{"formula": "Al2InGaSb4", "sg": "P-42m", "xc": "PET-OMAD-S (machine-learned potential)", "shear modulus (VRH average) [GPa]": 26.24, "aggregate Young's modulus Y (VRH) [GPa]": 66.74, "max. Γ phonon freq. (computed cell) [1/cm]": 313.0, "mixing energy relative to Al3InSb4 and InGa3Sb4 in the P-43m structure [meV atom⁻¹]": 1.923, "isotropic Poisson ratio (VRH)": 0.272, "HV (empirical estimate) [GPa]": 3.962}
{"formula": "B2Nb2S7O", "sg": "Cm", "xc": "MACE-MPA-0 (machine-learned potential)", "shear modulus (VRH average) [GPa]": 26.07, "aggregate Young's modulus Y (VRH) [GPa]": 69.52, "max. Γ phonon freq. (computed cell) [1/cm]": 981.6, "mixing energy relative to BNbO4 and BNbS4 in the I41/amd structure [meV atom⁻¹]": 89.23, "isotropic Poisson ratio (VRH)": 0.333, "isotropic aggregate VP [km/s]": 5.442}
{"formula": "Zn2HfGeO6", "sg": "R3", "xc": "MACE-MPA-0+D3(BJ) (machine-learned potential)", "shear modulus (VRH average) [GPa]": 88.87, "aggregate Young's modulus Y (VRH) [GPa]": 230.3, "max. Γ phonon freq. (computed cell) [1/cm]": 727.4, "mixing energy relative to ZnHfO3 and ZnGeO3 in the R3c structure [meV atom⁻¹]": -5.183, "isotropic Poisson ratio (VRH)": 0.296, "isotropic aggregate VP [km/s]": 6.432}
{"formula": "zincblende AlP", "xc": "WC", "shear modulus (VRH average) [GPa]": 45.49, "aggregate Young's modulus Y (VRH) [GPa]": 115.6, "single-crystal elastic constant C11 [GPa]": 125.2, "single-crystal elastic constant C12 [GPa]": 63.56, "single-crystal elastic constant C44 [GPa]": 59.05, "isotropic Poisson ratio (VRH)": 0.271}
{"formula": "In5GaAs6", "sg": "Cm", "xc": "DFT-PBE", "remark": "doubtful", "shear modulus (VRH average) [GPa]": 22.98, "aggregate Young's modulus Y (VRH) [GPa]": 59.80, "isotropic Poisson ratio (VRH)": 0.301, "HV (empirical estimate) [GPa]": 3.470, "isotropic aggregate VP [km/s]": 3.904, "transverse wave speed cT in a polycrystalline solid [km/s]": 2.083}
{"formula": "Ta2AsP", "sg": "Imm2", "xc": "SevenNet-l3i5 (machine-learned potential)", "shear modulus (VRH average) [GPa]": 88.08, "aggregate Young's modulus Y (VRH) [GPa]": 228.1}
{"formula": "Cs3RbAu4", "sg": "Im-3m", "xc": "DFT (LDA)", "shear modulus (VRH average) [GPa]": 9.23, "aggregate Young's modulus Y (VRH) [GPa]": 24.19, "max. Γ phonon freq. (computed cell) [1/cm]": 81.48, "mixing energy relative to CsAu and RbAu in the Pm-3m structure [meV atom⁻¹]": 5.278, "isotropic Poisson ratio (VRH)": 0.311, "isotropic aggregate VP [km/s]": 2.038}
{"formula": "AlGa2P2As", "sg": "Imm2", "xc": "PET-MAD-S 1.6 (machine-learned potential)", "shear modulus (VRH average) [GPa]": 45.50, "aggregate Young's modulus Y (VRH) [GPa]": 113.2}
{"formula": "Cu2InAlO4", "sg": "P-3m1", "xc": "DFT-PBEsol", "shear modulus (VRH average) [GPa]": 47.99, "aggregate Young's modulus Y (VRH) [GPa]": 130.2, "single-crystal elastic constant C11 [GPa]": 199.3, "single-crystal elastic constant C33 [GPa]": 450.1, "single-crystal elastic constant C44 [GPa]": 24.12}
{"formula": "cubic antiperovskite Ca3PbO", "xc": "DFT-PBE", "remark": "doubtful", "shear modulus (VRH average) [GPa]": 42.05, "aggregate Young's modulus Y (VRH) [GPa]": 99.22, "single-crystal elastic constant C11 [GPa]": 96.23, "single-crystal elastic constant C12 [GPa]": 29.32, "single-crystal elastic constant C44 [GPa]": 49.00, "isotropic Poisson ratio (VRH)": 0.180}
{"formula": "Bi2S2BrCl", "sg": "Pmn21", "xc": "PET-MAD-S 1.6+D3(BJ) (machine-learned potential)", "shear modulus (VRH average) [GPa]": 12.16, "aggregate Young's modulus Y (VRH) [GPa]": 31.17, "max. Γ phonon freq. (computed cell) [1/cm]": 298.1, "mixing energy relative to BiSBr and BiSCl in the Pnma structure [meV atom⁻¹]": 1.589, "isotropic Poisson ratio (VRH)": 0.282}
{"formula": "Ta2NbVN4", "sg": "Amm2", "xc": "SevenNet-0 (machine-learned potential)", "shear modulus (VRH average) [GPa]": 133.6, "aggregate Young's modulus Y (VRH) [GPa]": 354.5, "max. Γ phonon freq. (computed cell) [1/cm]": 559.4, "mixing energy relative to TaNbN2 and TaVN2 in the Amm2 structure [meV atom⁻¹]": 34.30, "isotropic Poisson ratio (VRH)": 0.327, "isotropic aggregate VP [km/s]": 6.884}
{"formula": "TiMo3S6Se2", "sg": "Cm", "xc": "PET-MAD-S 1.6+D3(BJ) (machine-learned potential)", "shear modulus (VRH average) [GPa]": 26.92, "aggregate Young's modulus Y (VRH) [GPa]": 66.64, "isotropic Poisson ratio (VRH)": 0.238}
{"formula": "YInAl6O12", "sg": "P1", "xc": "MACE-MPA-0 (machine-learned potential)", "shear modulus (VRH average) [GPa]": 69.37, "aggregate Young's modulus Y (VRH) [GPa]": 181.3, "max. Γ phonon freq. (computed cell) [1/cm]": 779.7, "mixing energy relative to InAl3O6 and YAl3O6 in the Cm structure [meV atom⁻¹]": -0.282, "isotropic Poisson ratio (VRH)": 0.306, "isotropic aggregate VP [km/s]": 7.725}
{"formula": "In3Ga2P2As3", "sg": "R3m", "xc": "DFT-PBEsol", "shear modulus (VRH average) [GPa]": 33.00, "aggregate Young's modulus Y (VRH) [GPa]": 84.40, "single-crystal elastic constant C11 [GPa]": 111.0, "single-crystal elastic constant C12 [GPa]": 41.05, "single-crystal elastic constant C13 [GPa]": 35.49, "single-crystal elastic constant C33 [GPa]": 126.9}
{"formula": "cubic BN", "experimental value": "shear modulus = 399 GPa (zincblende, single crystal, Brillouin scattering), Young's modulus = 850 GPa (cubic, ceramic, 298 K), C11 = 820 GPa, C12 = 190 GPa, C44 = 480 GPa, Poisson's ratio = 0.12 (single crystal, dense-aggregate value from single-crystal elastic constants)", "xc": "DFT-PBE", "shear modulus (VRH average) [GPa]": 381.7, "aggregate Young's modulus Y (VRH) [GPa]": 854.2, "single-crystal elastic constant C11 [GPa]": 779.7, "single-crystal elastic constant C12 [GPa]": 170.5, "single-crystal elastic constant C44 [GPa]": 443.9, "isotropic Poisson ratio (VRH)": 0.119}
{"formula": "Mg2SiGeO6", "sg": "R3", "xc": "rigid-ion Morse (force field)", "shear modulus (VRH average) [GPa]": 86.35, "aggregate Young's modulus Y (VRH) [GPa]": 226.7, "max. Γ phonon freq. (computed cell) [1/cm]": 878.0, "mixing energy relative to MgGeO3 and MgSiO3 in the R32 structure [meV atom⁻¹]": 1.361, "isotropic Poisson ratio (VRH)": 0.313, "isotropic aggregate VP [km/s]": 8.574}
{"formula": "HfZrSiGeO8", "sg": "I-4m2", "xc": "MACE-MPA-0 (machine-learned potential)", "shear modulus (VRH average) [GPa]": 86.21, "aggregate Young's modulus Y (VRH) [GPa]": 226.2, "single-crystal elastic constant C11 [GPa]": 348.4, "single-crystal elastic constant C12 [GPa]": 72.74, "single-crystal elastic constant C13 [GPa]": 140.8, "single-crystal elastic constant C33 [GPa]": 432.0}
{"formula": "CuAg4Al", "sg": "Pm", "xc": "EAM (force field)", "shear modulus (VRH average) [GPa]": 36.39, "aggregate Young's modulus Y (VRH) [GPa]": 98.37, "max. Γ phonon freq. (computed cell) [1/cm]": 260.8, "mixing energy relative to Cu5Al and Ag5Al in the P2/m structure [meV atom⁻¹]": 17.19}
{"formula": "PbCdTe2", "sg": "R-3m", "xc": "MACE-MPA-0 (machine-learned potential)", "shear modulus (VRH average) [GPa]": 16.02, "aggregate Young's modulus Y (VRH) [GPa]": 42.63, "single-crystal elastic constant C11 [GPa]": 61.96, "single-crystal elastic constant C12 [GPa]": 33.86, "single-crystal elastic constant C13 [GPa]": 30.70, "single-crystal elastic constant C33 [GPa]": 62.46}
{"formula": "GaAlAsSb", "sg": "Pm", "xc": "DFT-r2SCAN", "shear modulus (VRH average) [GPa]": 37.74, "aggregate Young's modulus Y (VRH) [GPa]": 94.02, "max. Γ phonon freq. (computed cell) [1/cm]": 360.8, "isotropic Poisson ratio (VRH)": 0.246, "HV (empirical estimate) [GPa]": 5.699, "isotropic aggregate VP [km/s]": 4.888}
{"formula": "MgCd2Zn3O6", "sg": "C2", "xc": "MACE-MPA-0 (machine-learned potential)", "shear modulus (VRH average) [GPa]": 31.04, "aggregate Young's modulus Y (VRH) [GPa]": 84.94, "max. Γ phonon freq. (computed cell) [1/cm]": 489.9, "mixing energy relative to CdZnO2 and MgZnO2 in the P-4m2 structure [meV atom⁻¹]": 5.482, "isotropic Poisson ratio (VRH)": 0.368, "isotropic aggregate VP [km/s]": 5.230}
{"formula": "InAlAsSb", "sg": "Pm", "xc": "DFT (LDA)", "shear modulus (VRH average) [GPa]": 28.83, "aggregate Young's modulus Y (VRH) [GPa]": 74.02, "isotropic Poisson ratio (VRH)": 0.284, "HV (empirical estimate) [GPa]": 4.354, "isotropic aggregate VP [km/s]": 4.348, "transverse wave speed cT in a polycrystalline solid [km/s]": 2.390}
{"formula": "NaCl-type SnS", "experimental value": "SnS (Pnma): shear modulus = 23.1 GPa (at room temperature, from the speeds of sound, on a sintered polycrystal), Young's modulus = 39.6 GPa (ultrasonic pulse echo), Poisson's ratio = 0.37 (ultrasonic pulse echo)", "xc": "DFT (LDA)", "shear modulus (VRH average) [GPa]": 34.11, "aggregate Young's modulus Y (VRH) [GPa]": 87.67, "single-crystal elastic constant C11 [GPa]": 167.0, "single-crystal elastic constant C12 [GPa]": 18.41, "single-crystal elastic constant C44 [GPa]": 19.03, "isotropic Poisson ratio (VRH)": 0.285}
{"formula": "CaZnCu4O6", "sg": "Pmm2", "xc": "MACE-MPA-0 (machine-learned potential)", "shear modulus (VRH average) [GPa]": 29.75, "aggregate Young's modulus Y (VRH) [GPa]": 78.84, "max. Γ phonon freq. (computed cell) [1/cm]": 548.6, "mixing energy relative to CaCu2O3 and ZnCu2O3 in the Pmmn structure [meV atom⁻¹]": 4.060, "isotropic Poisson ratio (VRH)": 0.325, "isotropic aggregate VP [km/s]": 4.604}
{"formula": "Sr3Cd2InAl6Sb3", "sg": "P31m", "xc": "PET-OMAD-S (machine-learned potential)", "shear modulus (VRH average) [GPa]": 6.33, "aggregate Young's modulus Y (VRH) [GPa]": 18.06, "max. Γ phonon freq. (computed cell) [1/cm]": 267.8}
{"formula": "VCrPt4", "sg": "C2/m", "xc": "MACE-MPA-0 (machine-learned potential)", "remark": "not the ground state", "shear modulus (VRH average) [GPa]": 99.07, "aggregate Young's modulus Y (VRH) [GPa]": 258.8}
{"formula": "In3AlN4", "sg": "Pm", "xc": "DFT-PBE", "shear modulus (VRH average) [GPa]": 63.98, "aggregate Young's modulus Y (VRH) [GPa]": 165.9, "isotropic Poisson ratio (VRH)": 0.297, "HV (empirical estimate) [GPa]": 9.661, "isotropic aggregate VP [km/s]": 6.026, "transverse wave speed cT in a polycrystalline solid [km/s]": 3.239}
{"formula": "Ba4SiGe3O12", "sg": "P1", "xc": "MACE-MPA-0 (machine-learned potential)", "shear modulus (VRH average) [GPa]": 24.90, "aggregate Young's modulus Y (VRH) [GPa]": 63.81, "max. Γ phonon freq. (computed cell) [1/cm]": 950.4, "mixing energy relative to BaGeO3 and BaSiO3 in the P212121 structure [meV atom⁻¹]": 1.943, "isotropic Poisson ratio (VRH)": 0.281, "isotropic aggregate VP [km/s]": 4.186}
{"formula": "Mg3Sn2SiN6", "sg": "P31m", "xc": "DFT-PBE", "remark": "doubtful", "shear modulus (VRH average) [GPa]": 64.86, "aggregate Young's modulus Y (VRH) [GPa]": 166.2, "isotropic Poisson ratio (VRH)": 0.281, "isotropic aggregate VP [km/s]": 6.918, "transverse wave speed cT in a polycrystalline solid [km/s]": 3.819, "θD from the mean sound velocity [K]": 536.8}
{"formula": "Sc2InGaO6", "sg": "R3", "xc": "DFT-PBEsol", "shear modulus (VRH average) [GPa]": 76.91, "aggregate Young's modulus Y (VRH) [GPa]": 202.6, "max. Γ phonon freq. (computed cell) [1/cm]": 634.0, "mixing energy relative to ScInO3 and ScGaO3 in the R32 structure [meV atom⁻¹]": -2.539, "isotropic Poisson ratio (VRH)": 0.317, "isotropic aggregate VP [km/s]": 7.277}
{"formula": "InSbSTe2", "sg": "R3m", "xc": "PET-OMat-S+D3(BJ) (machine-learned potential)", "shear modulus (VRH average) [GPa]": 6.65, "aggregate Young's modulus Y (VRH) [GPa]": 18.86, "single-crystal elastic constant C11 [GPa]": 62.96, "single-crystal elastic constant C12 [GPa]": 44.40, "single-crystal elastic constant C13 [GPa]": 23.72, "single-crystal elastic constant C33 [GPa]": 48.44}